## CuAsTe3 [Cmc21, #36]
vdW-DF3-opt2 results
volume: 28 Å³ per atom

## ZnGaSnAs3 [Imm2, #44]
BEEF-vdW results
volume: 26 Å³ per atom

## AuGaOS [P21/c, #14]
DFT-HSE06 results
onset of strong absorption (10 per μm): 4.046 eV
reflectance at 589 nm: 16.73 %
refractive index at 589 nm: 2.384
extinction coefficient at 589 nm: 0.000
refractive index at 193 nm: 2.305
extinction coefficient at 193 nm: 1.660

## Rb2AuCuSe2 [C2/m]
DFT-r2SCAN results
elastic Debye temperature: 127.4 K

## MnReB8 [P2/m, #10]
DFT-r2SCAN results
net moment: 0.1 μB per atom

## AgSnCl3 [P1, #1]
MACE-MPA-0 (machine-learned potential) results
volume: 34 Å³ per atom

## Cd2Sn2SiO8 [C2/m, #12], external pressure of 10 GPa
DFT-r2SCAN results
remark: doubtful: the cells may differ in a second way, such as a distortion that only some of them made, so their differences needn't come from the stated change
mean electron mass: 0.25 electron masses

## GdNbO4 [C2/c], +2% uniaxial strain along [010], other dimensions held
DFT-HSE06 results
remark: doubtful: the k-points may have missed a band edge, or a crossing of bands
calculated band gap: 5.1 eV
lab value: unstrained GdNbO4 (monoclinic fergusonite, C2/c): band gap 4.93 eV (powder, UV-vis diffuse reflectance)

## HoSe [I4/mmm], +3% uniaxial strain along [100], other dimensions held
DFT-r2SCAN results
net moment: 0.0 μB per atom

## Mg2N2S [C2/m]
PET-OMat-S (machine-learned potential) results
bulk modulus: 85 GPa

## RaAg2SiS4 [I222, #23]
DFT-r2SCAN results
energy of formation: -1.1 eV per atom

## ordered Sr0.8Ba0.2S [I4/mmm, #139]
DFT-r2SCAN results
energy of formation: -2.4 eV per atom

## Na4TeO5 [I4, #79], (110) biaxial strain, ε∥ = +1%, ε⊥ = 0
SCAN results
mean electron mass: 0.48 electron masses

## Sr2LaInTe4 [P2/m]
PET-OMat-S (machine-learned potential) results
lowest optical phonon at the zone centre (negative if imaginary): 40.22 cm⁻¹

## chalcopyrite copper aluminum sulfide, +6.75% shear, axes [100] and [001]
DFT-HSE06 results
mean distance to the nearest neighbour: 2.269 Å
shortest distance from S to its first shell of neighbours: 2.244 Å
longest distance from S to its first shell of neighbours: 2.337 Å

## N [P63/mmc], at 1.5 GPa
DD-PBE0 results
calculated band gap: 13.2 eV
lab value: N2 (Pa-3): optical gap 8.5 eV (film, 6 K, VUV absorption)

## Zn4InAlO7 [P63/mmc, #194]
DFT (LDA) results
remark: doubtful: it includes the strain energy of another functional's geometry
energy of formation: -2.1 eV per atom

## WTiCrC3 [P-6m2], P-6m2 order with 14% unlike pairs
DFT-PBEsol results
net moment: 0.1 μB per atom

## Sn2Zr2S7Se [P3m1]
HSE03 results
onset of strong absorption (10 per μm): 2.217 eV
reflectance at 589 nm: 31.71 %
refractive index at 589 nm: 3.552
extinction coefficient at 589 nm: 0.291
refractive index at 193 nm: 2.485
extinction coefficient at 193 nm: 2.197

## β-tin(II) sulfide, (010) biaxial strain, ε∥ = +2%, ε⊥ = 0
DFT-HSE06 results
calculated band gap: 1.2 eV
lab value: unstrained SnS (α, herzenbergite): band gap 1.1 eV (bulk)

## Hg2MgSeTe2 [P3m1, #156], at the lattice parameters of Hg2CdSeTe2
Hartree-Fock results
calculated smallest direct gap: 5.821 eV

## AlMo [C2/m]
HSEsol results
volume: 15 Å³ per atom

## CaPd4O8 [R-3m, #166]
MACE-MPA-0 (machine-learned potential) results
volume: 14 Å³ per atom

## CaPb3Ge2O8 [C2], -1% uniaxial strain along [010]
r2SCAN+SOC results
volume: 15 Å³ per atom